First-principles data

DFT (r2SCAN) run on SnCl3 (space group C2), window: 150 450 finished: phonon frequency ω of the strongest Raman-active mode with 150 < ω < 450 cm⁻¹ = 278 cm^-1, scattering efficiency S of the strongest band at Raman shifts from 150 to 450 cm⁻¹ = 1844.5 10⁻⁹ per cm and steradian, differential Raman cross-section per unit volume summed over all non-LO lines between 150 and 450 cm⁻¹ = 4645.7 10⁻⁹ per cm and steradian, integrated intensity of the dominant Raman line in the 150 to 450 cm⁻¹ window normalised to the sum over all lines above 50 cm⁻¹ (LO lines excluded) = 23 %, highest Γ-point phonon frequency without LO–TO splitting = 305 cm^-1
DFT (r2SCAN) run on LiBa2OsO6 (space group Fm-3m) finished: site magnetic moment (max.) = 0.44 μB, magnetisation μ_0M = 0.09 T, Fermi-level spin polarization magnitude = 93 %, lowest energy among non-FM spin configurations, referenced to FM = 12 meV per magnetic atom
DFT (r2SCAN) run on In2LiTi3 (space group P2/m) finished: net magnetization = 0.00 μB per atom
DFT (PBEsol) run on BeLiPt2 (space group Fm-3m) finished: phonon contribution to the resistivity at room temperature along the best-conducting axis = 2.53 micro-ohm cm, maximum-to-minimum directional resistivity ratio = 1.00, resistivity due to phonon scattering at 77 K, calculated with Ziman's formula = 0.36 micro-ohm cm, phonon-limited TCR at room temperature = 0.399 % per K, Drude scattering time τ at room temperature = 32.9 fs, ħω_p (PBEsol) = 7.68 eV
DFT (r2SCAN) run on SrAu2Si2 (space group I4/mmm) finished: net magnetization = 0.00 μB per atom
r2SCAN+rVV10 run on LiPdSb (space group F-43m) finished: density = 6.80 g/cm^3, energy above the convex hull of competing phases = 60 meV per atom, E_coh = 3.49 eV atom⁻¹, density of states at the Fermi energy = 0.45 per eV per atom
DFT (r2SCAN) run on BaCuGe (space group P63/mmc) finished: phonon contribution to the resistivity at room temperature along the best-conducting axis = 22.49 micro-ohm cm, maximum-to-minimum directional resistivity ratio = 5.02, phonon contribution to the resistivity at 77 K (Ziman formula, r2SCAN meta-GGA) = 5.88 micro-ohm cm, r2SCAN phonon-limited TCR at room temperature = 0.349 % per K, r2SCAN Drude scattering time τ at room temperature = 8.2 fs, plasma energy ħω_p (r2SCAN) = 4.41 eV
r2SCAN+D4 run on chalcopyrite ZnSiAs2 (space group I-42d) finished: conduction-band density of states effective mass = 0.62 m₀, smallest vertical gap to the next band up among states near the conduction band edge = 0.17 eV, lightest principal electron mass = 0.30 m₀, m*_e along the heaviest axis = 0.53 m₀, vertical energy gap from the conduction band edge to the next band up = 0.34 eV, DOS effective mass m_d* for holes = 0.40 m₀
r2SCAN+rVV10 run on SZr2 (space group P63/mmc) finished: average volume per atom = 19.9 Å^3/atom
DFT (PBEsol) run on AcIrPtRa (space group P3m1) finished: theoretical band gap E_g = 0.00 eV
DFT (r2SCAN) run on Cs2F6Ge (space group Fm-3m) finished: average volume per atom = 20.1 Å^3/atom [experiment: volume 20.18 Å³/atom (diffraction)]
r2SCAN+rVV10 run on InS4Ta2 (space group R-3m) finished: net magnetization = 0.00 μB per atom
DFT (r2SCAN) run on O6ReTa (space group P1) finished: formation enthalpy = -2.26 eV atom⁻¹
r2SCAN+rVV10 with independent particles and HSE06's gap, at 589 nm run on Zn2B2O5 (space group Cm), gap: HSE06, wavelength: 589, thickness: 500 finished: refractive index at 589 nm (for photon energies below the direct gap) = 1.69, Δn at 589 nm (for hν < direct E_g) = 0.081
DFT (r2SCAN) run on LuFe2B2 (space group I4/mmm) finished: density = 9.30 g/cm^3, energy above the convex hull of competing phases = 43 meV per atom, E_coh = 5.63 eV atom⁻¹, density of states at the Fermi energy = 0.31 per eV per atom
DFT (r2SCAN) run on HfTiO4 (space group P2/c) finished: density = 7.26 g/cm^3, energy above the convex hull of competing phases = 19 meV per atom, E_coh = 7.28 eV atom⁻¹ [experiment: HfTiO4 (Pbcn): density 7.21 g/cm³]
r2SCAN+rVV10 with independent particles and r2SCAN+rVV10's gap, where absorption reaches 1 per μm run on half-Heusler ScPtSb (space group F-43m) (remark: by direct transitions alone, 0.42 eV above the indirect gap) finished: photon energy at α = 1 × 10⁴ cm⁻¹ = 1.17 eV
DFT (r2SCAN) run on FeTeZr (space group F-43m) finished: net magnetization = 0.00 μB per atom
DFT (r2SCAN) run on Al2CoFe (space group P4/mmm) finished: net magnetization = 0.00 μB per atom
DFT (r2SCAN) run on Rh3Sn (space group I4/mmm) finished: site magnetic moment (max.) = 0.45 μB, magnetisation μ_0M = 0.17 T, Fermi-level spin polarization magnitude = 52 %, lowest energy among non-FM spin configurations, referenced to FM = 7 meV per magnetic atom
DFT (r2SCAN) run on CTi (space group P63/mmc) finished: average volume per atom = 10.3 Å^3/atom [experiment: CTi (Fm-3m): volume 10.13 Å³/atom (diffraction)]
r2SCAN+D4 run on Ag2IF·H2O (space group P21) finished: formation enthalpy = -0.90 eV atom⁻¹
DFT (r2SCAN) run on Si3O4NCl (space group Cm) finished: shear modulus μ = 54 GPa, elastic modulus = 138 GPa
PBEsol, harmonic run on Bi10In13K4 (space group I-43m), element: K finished: PBEsol frequency of the lowest zone-center optical mode (imaginary given as negative) = 16 cm^-1, highest Γ-point phonon frequency without LO-TO splitting (PBEsol) = 158 cm^-1, min ω_ph(q) over cell-doubling q (PBEsol, < 0 if imaginary) = 8 cm^-1, largest imaginary phonon frequency from PBEsol (shown as negative, 0 if none) = 0 cm^-1, maximum phonon frequency (PBEsol) = 159 cm^-1, ⟨ω_ph⟩ from PBEsol = 79 cm^-1